Task: estimate the r2SCAN result for MgCd$_2$Te$_3$ (magnesium cadmium telluride) (P3m1).
Answer: average electron effective mass 0.13 mₑ

Task: estimate the PET-OMAD-S (machine-learned potential) result for B2 ScCu (Pm-3m).
Answer: isotropic shear modulus μ (Hill approximation) 40.73 GPa, Hill Young's modulus E$_H$ 106.2 GPa, elastic stiffness coefficient c$_{11}$ 126.0 GPa, elastic stiffness coefficient c$_{12}$ 72.51 GPa, elastic stiffness coefficient c$_{44}$ 53.98 GPa and maximum zone-centre vibrational frequency of the computational cell 241.1 cm^-1

Task: estimate the PBEsol result for calcite-type scandium orthoborate (with the lattice vectors of InBO$_3$) (remark: doubtful).
Answer: hole effective mass m$_h$* harmonically averaged over directions 1.715 mₑ

Task: estimate the PBEsol result for InP (indium monophosphide) (uniaxial strain ε = -2% along [111]).
Answer: bulk modulus B$_0$ 70 GPa
In experiments on unstrained InP (F-43m), the bulk modulus is 71 GPa (from measured elastic constants).

Q: What does LDA give for Na (P63/mmc)?
A: The N(E) within ~0.2 eV of E$_F$ is 0.439 states/eV per atom, the mean magnitude of the group velocity on the Fermi surface is 10.91 10⁵ m/s, the isotropic shear modulus μ (Hill approximation) is 3.32 GPa, the Hill Young's modulus E$_H$ is 8.89 GPa, the elastic stiffness coefficient c$_{11}$ is 14.58 GPa and the elastic stiffness coefficient c$_{12}$ is 8.97 GPa.
Measurements on Na (Im-3m) find a Young's modulus of 3.9 GPa (polycrystal, 295 K, nanoindentation). Measurements on Na (bcc, Im-3m) find a shear modulus of 2.52 GPa.

Q: What does MACE-MPA-0 (machine-learned potential) give for cubic titanium(IV) carbide (P = 9 GPa)?
A: The atomic volume is 9.9 Å³/atom.
Experiment gives TiC (Fm-3m) at ambient pressure a volume of 10.13 Å³/atom (diffraction).

Q: What does GFN1-xTB (tight binding) give for fluorite titanium(IV) oxide (Fm-3m)?
A: The atomic volume is 9.0 Å³/atom.
When TiO2 (P42/mnm) is measured, the volume is 10.38 Å³/atom (diffraction).

Task: estimate the GFN1-xTB (tight binding) result for cubic BAs (F-43m) (+1.6% biaxial strain in the (111) plane).
Answer: average electron effective mass 0.36 mₑ

Task: estimate the PET-OMAD-S (machine-learned potential) result for SnSiO4 (I41md).
Answer: isotropic shear modulus μ (Hill approximation) 97.82 GPa, Hill Young's modulus E$_H$ 254.3 GPa, maximum zone-centre vibrational frequency of the computational cell 852.1 cm^-1, Poisson's ratio (Hill) 0.300, longitudinal sound speed in the polycrystalline material 7.669 km/s and polycrystalline shear wave velocity 4.098 km/s

Task: estimate the PBEsol result for MgZn$_2$O$_3$ (magnesium zinc oxide) (I4/mmm) (remark: without LO-TO splitting).
Answer: ω$_{max}$(Γ) 513 cm^-1

Task: estimate the LDA result for niccolite (nickel monoarsenide) (ε$_{biax}$ = +1% in the (11-20) plane).
Answer: atomic volume 13.6 Å³/atom
Experiment gives unstrained NiAs (P63/mmc) a volume of 14.07 Å³/atom (diffraction).

Task: estimate the PBEsol result for galena (lead monosulfide).
Answer: atomic volume 25.7 Å³/atom
Experimentally, it has a volume of 26.06 Å³/atom (250 K, diffraction).